Simulation summary

Within DFT (LDA), ordered Sn0.5Ge0.5Te [R-3m] (under biaxial strain of +3.6% in the (0001) plane) is found to have an E_strained − E_unstrained of 18.68 meV/atom and a half-trace of the in-plane stress tensor (compression negative) of 2.747 GPa.
Within DFT-PBEsol, O2SeSnTi [Pmm2] (under 15 GPa pressure) is found to have a volume per atom of 14.1 Å3/atom.
Within DFT-PBEsol, GaPSZn [R3m] (under biaxial strain of -1% in the (0001) plane) is found to have a computed Eg^dir of 1.765 eV.
Within revPBE+D3(BJ), As2S3 [C2/m] (remark: without LO-TO splitting) is found to have a highest optical phonon frequency at Γ of 345 cm⁻¹.
Within DFT-r2SCAN, a sheet of TaSe2 is found to have a vacuum work function of 5.55 eV.
Within PET-OMAD-S (machine-learned potential), CaSb2Sn2 [P-3m1] is found to have a lowest optical phonon frequency at Γ (imaginary shown as negative) of 49.89 cm⁻¹.
Within MS2, B4N3Sb [P3m1] is found to have a D(E) averaged from about 0.2 eV below to about 0.2 eV above EF of 0.112 states/eV per atom.
Within LDA (VWN), Ba2N [R-3m] is found to have a D(E) averaged from about 0.2 eV below to about 0.2 eV above EF of 0.666 states/eV per atom and an average vF of 2.743 10⁵ m/s.
Within optB88-vdW, cubic perovskite BaO3Zr (under biaxial strain of +1% in the (111) plane) is found to have a computed bandgap energy of 2.98 eV. Experiment gives unstrained BaO3Zr (Pm-3m) a band gap of 4.93 eV (powder, diffuse reflectance).
Within DFT-PBE, Ag [Fm-3m] is found to have a C44 of 41.44 GPa. Measurements on it find a C44 of 46 GPa (single crystal, 300 K).
Al2Cu3Ru3 [R-3m] was studied in PET-OMat-S (machine-learned potential), where its volume per atom equals 13.1 Å3/atom.
Mo2N2TaW [P21/m] (uniaxial strain ε = +3% along [100]) was studied in DFT-PBEsol, where its maximum first-shell W–neighbour separation r_max equals 2.203 Å and its mean lateral strain ε_lat equals -0.917 %.
Within DFT (LDA), HfTaCN [R3m] is found to have a volume per atom of 11.1 Å3/atom.
Ge2In2O5 [P-3m1] was studied in DFT (LDA), where its volume per atom equals 13.0 Å3/atom.
Within DFT-PBEsol, GeSi2 [Imm2] (under biaxial strain of +0.8% in the (001) plane) is found to have an E_strained − E_unstrained of 1.241 meV/atom and a half-trace of the in-plane stress tensor (compression negative) of 1.224 GPa.
ordered Cd0.5Hg0.5S [P3m1] was studied in DFT-PBE, where its calculated density equals 5.892 g cm⁻³, its avg. NN distance rNN equals 2.580 Å, its unit cell dimension a equals 4.224 Å, its unit cell dimension c equals 6.877 Å and its average of the 4 shortest interatomic distances from the Hg site equals 2.594 Å.
CoO4Sb [I-4m2] was studied in DFT-PBEsol, where its D(E) averaged from about 0.2 eV below to about 0.2 eV above EF equals 0.375 states/eV per atom and its spin polarisation in the vicinity of the Fermi level equals -54.49 %.
Within DFT-PBEsol, MgZrTiO5 [Amm2] (+1.5% shear strain between [100] and [010]) is found to have a directionally averaged hole effective mass (harmonic mean) of 3.137 m₀, an E_strained − E_unstrained of 0.667 meV/atom and a tangential stress of 1.151 GPa.
Within DFT-PBE, GaPb [I-4m2] is found to have a formation enthalpy of 0.17 eV per atom.
Within MACE-MPA-0 (machine-learned potential), Ruddlesden-Popper Ba2O4Sn (under biaxial strain of +3% in the (110) plane) is found to have a volume per atom of 17.7 Å3/atom. Measurements on unstrained Ba2O4Sn (I4/mmm) find a volume of 16.17 Å³/atom (diffraction).
MgSe2Sn [P4/mmm] was studied in DFT-PBEsol, where its formation enthalpy equals -0.82 eV per atom.
rutile O2Sn [P42/mnm] was studied in optB88-vdW, where its volume per atom equals 12.9 Å3/atom. As measured, it has a volume of 11.92 Å³/atom (diffraction).
Within mBJ, Cd3MgTe6Zn2 [P3m1] (+2% biaxial (0001) strain at constant perpendicular cell length) is found to have a computed Eg^dir of 1.944 eV.
ordered Mg0.5Zn0.5O [R-3m] was studied in PBE0@PBE, where its computed bandgap energy equals 5.18 eV. As measured, Mg0.5Zn0.5O (alloy) has a band gap of 4.5 eV (film).
WMoTe4 [P-6m2] was studied in PBEsol+D3(BJ), where its lowest optical phonon frequency at Γ (imaginary shown as negative) equals 37.47 cm⁻¹.
ordered InP0.5As0.5 [Pm] (under biaxial strain of +1% in the (001) plane) was studied in r²SCAN0, where its computed bandgap energy equals 1.64 eV.
LiNbO3 [C2/m] (uniaxial strain ε = -1.6% along [100]) was studied in DFT-PBEsol, where its volume per atom equals 11.8 Å3/atom. As measured, unstrained LiNbO3 (R3c) has a volume of 10.62 Å³/atom (300 K, diffraction).
wurtzite AsIn (under biaxial strain of -3% in the (0001) plane) was studied in DFT-HSE06, where its computed Eg^dir equals 0.519 eV. In the lab, AsIn (wurtzite, P63mc) shows a band gap of 0.48 eV (nanostructure, 10 K, polarized photocurrent spectroscopy).
CdSO4 [Cmcm] (on the lattice of CaSO4) was studied in r²SCAN+rVV10, where its computed bandgap energy equals 3.73 eV.
Within PBE0+D3(BJ), O5Ta2 [Cmmm] is found to have a computed Eg^dir of 4.911 eV. When O5Ta2 (Amm2) is measured, the band gap is 4.0 eV (powder, diffuse reflectance).
An ultrathin sheet of As2Te3 (+0.8% in-plane biaxial strain) was studied in DFT-PBEsol (remark: without LO-TO splitting), where its highest optical phonon frequency at Γ equals 209 cm⁻¹.
Within DFT-PBEsol, Mn2NiO3 [P-3m1] (uniaxial strain ε = -1.6% along [0001]) is found to have a volume per atom of 9.6 Å3/atom.